DFT results

Crystal  Space group  Case  Theory  Bulk modulus B [GPa]  experiment
monoclinic Y2O3  C2/m  -  MACE-MPA-0 (machine-learned potential)  144  bulk modulus 159 GPa (powder, pressure-volume equation of state)
tantalum disilicide  I4/mmm, No. 139  -  PET-OMAD-S (machine-learned potential)  173  TaSi2 (P6422): bulk modulus 192.5 GPa (295 K, resonant ultrasound spectroscopy)
Cu$_2$InScO$_4$  P2/m, No. 10  -  PBEsol  139  -
wurtzite lithium chloride  -  -  PBEsol+U  26  LiCl (Fm-3m): bulk modulus 29.68 GPa (298 K, isothermal)
TaV$_2$N$_3$  P$\bar{6}$m2, No. 187  -  PET-OMat-S (machine-learned potential)  338  -
alpha-molybdenum diboride  P6/mmm, No. 191  -  BLYP  271  bulk modulus 317 GPa (powder, synchrotron XRD in a diamond anvil cell to 32.1 GPa)
FeMoPBi  Pm  -  PET-OMat-S (machine-learned potential)  98  -
AuZn$_3$  Pm$\bar{3}$m, No. 221  -  r2SCAN  116  -
NbW3C2N2  Pmm2  -  PET-OMat-S (machine-learned potential)  350  -
B$_3$PAsSb  P3m1, No. 156  -  PBE  124  -
gallium(III) arsenide  P6$_3$/mmc, No. 194  -  PBE  69  GaAs (cubic, F-43m): bulk modulus 75 GPa
wurtzite boron monophosphide  P6$_3$mc, No. 186  -  LDA  177  BP (F-43m): bulk modulus 173 GPa
YGaAl$_2$N$_4$  P$\bar{4}$2m, No. 111  -  PET-OMAD-S (machine-learned potential)  163  -
HfGeSi$_2$O$_8$  P2/m, No. 10  -  MACE-MPA-0+D3(BJ) (machine-learned potential)  258  -
Zn4Se3S  Pm-3m  -  MACE-MPA-0 (machine-learned potential)  73  -
Al$_6$Se$_5$S  Cm, No. 8  -  PET-OMat-S+D3(BJ) (machine-learned potential)  27  -
CdI2-type hafnium disulphide  -  -  rev-vdW-DF2  39  bulk modulus 31.9 GPa
ordered RuNiGe$_{0.5}$Si$_{0.5}$  P$\bar{6}$m2, No. 187  -  PET-OMat-S (machine-learned potential)  220  -
tin(IV) nitride  I$\bar{4}$3d, No. 220  -  PET-OMat-S (machine-learned potential)  90  Sn3N4 (Fd-3m): bulk modulus 158 GPa (powder, high-pressure X-ray diffraction in argon)
W3Mo2CrN6  C2/m  -  MACE-MPA-0 (machine-learned potential)  404  -
VHfSiN  R3m, No. 160  -  PET-MAD-S 1.6 (machine-learned potential)  171  -
thallous chloride  F$\bar{4}$3m, No. 216  -  PBE  13  TlCl (Pm-3m): bulk modulus 23.6 GPa
ordered Cd$_{0.25}$Zn$_{0.75}$S  P3m1, No. 156  -  Stillinger-Weber (force field)  81  -
fcc nickel  -  -  PBEsol  232  bulk modulus 187.6 GPa (0 K)
zinc-blende cadmium(II) selenide  -  -  WC  53  CdSe (P63mc): bulk modulus 54 GPa (polycrystal, 298 K)
Mg3PCl3  Pm-3m  -  PBEsol  57  -
Cr$_4$GaSe$_8$  F$\bar{4}$3m, No. 216  -  SevenNet-l3i5 (machine-learned potential)  48  -
TaWMo4P6  Pmm2  -  PET-MAD-S 1.6 (machine-learned potential)  197  -
Cd6S3Se2Te  Cm  -  Stillinger-Weber (force field)  55  -
NaSb$_2$  Fd$\bar{3}$m, No. 227  -  PBEsol  42  -
In$_2$GaAs$_3$  P3m1, No. 156  fixed In$_2$GaP$_3$ cell  MACE-MPA-0 (machine-learned potential)  86  -
cadmium(II) sulfide  P6$_3$mc, No. 186  fixed CdSe cell  SevenNet-0+D3(BJ) (machine-learned potential)  30  unstrained CdS (greenockite, P63mc): bulk modulus 60.7 GPa (single crystal, 298 K, adiabatic, constant electric field)